Compound, Symmetry, Method, Remark, Result, experiment
Mg2TeO5, C2/c, r2SCAN, -, wavenumber of the most intense Raman band in the region above 50 cm⁻¹ 756 cm-1; Raman efficiency of the most intense line above 50 cm⁻¹ 252.3 10⁻⁹ per cm and steradian; total Raman scattering efficiency above 50 cm⁻¹ (excluding LO modes) 438.1 10⁻⁹ per cm and steradian; area fraction of the strongest peak in the Raman spectrum 58 %; highest Γ-point phonon frequency without LO–TO splitting 768 cm-1, -
GaAg2BS4, I-4, r2SCAN+rVV10, -, wavenumber of the most intense Raman band in the region above 50 cm⁻¹ 309 cm-1; Raman efficiency of the most intense line above 50 cm⁻¹ 1298.1 10⁻⁹ per cm and steradian; total Raman scattering efficiency above 50 cm⁻¹ (excluding LO modes) 3135.1 10⁻⁹ per cm and steradian; area fraction of the strongest peak in the Raman spectrum 41 %; highest Γ-point phonon frequency without LO–TO splitting 612 cm-1, -
ScZn2SbO6, R3, r2SCAN, -, wavenumber of the most intense Raman band in the region above 50 cm⁻¹ 720 cm-1; Raman efficiency of the most intense line above 50 cm⁻¹ 133.0 10⁻⁹ per cm and steradian; total Raman scattering efficiency above 50 cm⁻¹ (excluding LO modes) 346.2 10⁻⁹ per cm and steradian; area fraction of the strongest peak in the Raman spectrum 38 %; highest Γ-point phonon frequency without LO–TO splitting 720 cm-1, -
AgScS2, R3m, r2SCAN, -, wavenumber of the most intense Raman band in the region above 50 cm⁻¹ 199 cm-1; Raman efficiency of the most intense line above 50 cm⁻¹ 672.5 10⁻⁹ per cm and steradian; total Raman scattering efficiency above 50 cm⁻¹ (excluding LO modes) 1702.3 10⁻⁹ per cm and steradian; area fraction of the strongest peak in the Raman spectrum 40 %; highest Γ-point phonon frequency without LO–TO splitting 367 cm-1, -
cubic ZrMgF6, -, r2SCAN, -, wavenumber of the most intense Raman band in the region above 50 cm⁻¹ 255 cm-1; Raman efficiency of the most intense line above 50 cm⁻¹ 22.4 10⁻⁹ per cm and steradian; total Raman scattering efficiency above 50 cm⁻¹ (excluding LO modes) 36.5 10⁻⁹ per cm and steradian; area fraction of the strongest peak in the Raman spectrum 61 %; highest Γ-point phonon frequency without LO–TO splitting 659 cm-1, -
WBi2O6, Pca21, r2SCAN, -, wavenumber of the most intense Raman band in the region above 50 cm⁻¹ 801 cm-1; Raman efficiency of the most intense line above 50 cm⁻¹ 509.5 10⁻⁹ per cm and steradian; total Raman scattering efficiency above 50 cm⁻¹ (excluding LO modes) 3930.4 10⁻⁹ per cm and steradian; area fraction of the strongest peak in the Raman spectrum 13 %; highest Γ-point phonon frequency without LO–TO splitting 985 cm-1, "highest zone-centre phonon = 816 cm⁻¹ (orthorhombic Aurivillius, powder, 300 K, Raman)"
orthorhombic BaCl2, Pnma, optB86b-vdW, -, wavenumber of the most intense Raman band in the region above 50 cm⁻¹ 186 cm-1; highest Γ-point phonon frequency without LO–TO splitting 207 cm-1, -
ScCdRbTe3, Cmcm, r2SCAN+rVV10, with a line 82% as strong at 78 cm⁻¹, wavenumber of the most intense Raman band in the region above 50 cm⁻¹ 136 cm-1, -
AlS, R3m, r2SCAN, -, wavenumber of the most intense Raman band in the region above 50 cm⁻¹ 201 cm-1; Raman efficiency of the most intense line above 50 cm⁻¹ 1217.9 10⁻⁹ per cm and steradian; total Raman scattering efficiency above 50 cm⁻¹ (excluding LO modes) 1551.1 10⁻⁹ per cm and steradian; area fraction of the strongest peak in the Raman spectrum 79 %; highest Γ-point phonon frequency without LO–TO splitting 500 cm-1, -
K3TbCl6, P21/c, r2SCAN, with a line 72% as strong at 139 cm⁻¹, wavenumber of the most intense Raman band in the region above 50 cm⁻¹ 266 cm-1, -
O3-CoLiO2, -, r2SCAN+U, with a line 81% as strong at 505 cm⁻¹, wavenumber of the most intense Raman band in the region above 50 cm⁻¹ 613 cm-1, -
InAsS, Pnma, rev-vdW-DF2, with a line 94% as strong at 191 cm⁻¹, wavenumber of the most intense Raman band in the region above 50 cm⁻¹ 62 cm-1, -